First-principles data

Compound & Symmetry & System & Theory & Remark & Heat of formation [eV/atom] & expt. \\
\hline
Cs$_{2}$Se$_{3}$ & Cmc2$_{1}$ & - & DFT-PBEsol & - & -0.84 & - \\
GaIn$_{3}$N$_{4}$ & P$\bar{4}$3m & - & PET-OMat-S+D3(BJ) (machine-learned potential) & - & -0.16 & - \\
Cd1 I4 Pb1 & P2/m & 2D form, 1-layer-thick film & MACE-MPA-0+D3(BJ) (machine-learned potential) & - & -0.85 & - \\
Ti2Ni2GeSi & Pmn21 & - & DFT-PBE & - & -0.75 & - \\
1T-hafnium disulfide & - & ultrathin sheet, 1-layer slab & rev-vdW-DF2 & - & -1.71 & - \\
Sn$_{3}$Si$_{5}$ & Pm & - & optB88-vdW & - & 0.18 & - \\
Pb$_{3}$SnSe$_{4}$ & Pm$\bar{3}$m & - & DFT-PBEsol & - & -0.50 & - \\
Ni$_{3}$Pd$_{3}$Ge$_{2}$Si & Pm & - & DFT-PBE & - & -0.42 & - \\
Zr3Cu2Pd2Si2 & Amm2 & - & DFT (LDA) & doubtful: it includes the strain energy of another functional's geometry & -0.77 & - \\
spinel magnesium indium sulfide & - & - & SevenNet-0 (machine-learned potential) & - & -0.79 & - \\
Fe3NiSb7As & Pm & - & PET-OMat-S (machine-learned potential) & - & -0.07 & - \\
K8Ag2Au2Bi3Sb & Cm & - & DFT-r2SCAN & doubtful: it includes the strain energy of another functional's geometry & -0.49 & - \\
CoB & Pnma & - & DFT-PBE & - & -0.40 & - \\
niobium diselenide (NbSe$_{2}$) & P6$_{3}$/mmc & - & PBE+D3(BJ) & - & -0.87 & - \\
Y$_{2}$Be$_{3}$As$_{4}$ & P$\bar{6}$m2 & - & DFT-PBEsol & - & -0.51 & - \\
SnCuAg$_{2}$ & Pmmn & - & RPBE & - & 0.06 & - \\
TiPbTe$_{3}$ & R3m & - & DFT-PBE & doubtful: it includes the strain energy of another functional's geometry & -0.56 & - \\
GeSb$_{2}$Se$_{4}$ & R3m & ultrathin sheet, 1-layer slab & rev-vdW-DF2 & - & -0.20 & - \\
ZrHfCN & R3m & - & rev-vdW-DF2 & doubtful: it includes the strain energy of another functional's geometry & -1.63 & - \\
Pb$_{2}$SSe & P3m1 & - & PET-OMat-S (machine-learned potential) & - & -0.48 & - \\
HfTiMo2Si4 & Pmm2 & - & DFT-PBE & - & -0.33 & - \\
PtZrSi$_{2}$ & Pmn2$_{1}$ & - & DFT-PBE & - & -0.72 & - \\
GaBAl$_{2}$N$_{4}$ & Pm & - & PET-OMat-S (machine-learned potential) & - & -0.96 & - \\
SnZnS$_{2}$ & R3m & ultrathin sheet, 1-layer slab & rev-vdW-DF2 & - & -0.50 & - \\
W3MoSe4S4 & Pm & - & PET-OMat-S+D3(BJ) (machine-learned potential) & - & -0.78 & - \\
In$_{2}$SeS & P$\bar{3}$m1 & ultrathin sheet, 1-layer slab & revPBE+D3(BJ) & - & -0.44 & - \\
Hf$_{4}$CN$_{3}$ & R$\bar{3}$m & - & DFT-PBEsol & - & -1.77 & - \\
CsRbSnCl6 & F-43m & - & DFT-PBE & - & -1.54 & - \\
InGa2Al2Sb5 & Cm & - & DFT-r2SCAN & doubtful: it includes the strain energy of another functional's geometry & -0.23 & - \\
InAu3O2 & R-3m & - & DFT-PBEsol & doubtful & -0.14 & - \\
NbMoCo2Si2 & Pmn21 & - & DFT-r2SCAN & doubtful: it includes the strain energy of another functional's geometry & -0.57 & - \\
1T-tantalum disulfide & - & - & DFT (LDA) & doubtful: it includes the strain energy of another functional's geometry & -1.21 & TaS2 (P63/mmc): formation enthalpy = -354 kJ/mol (powder, Kubaschewski's thermochemical tables) \\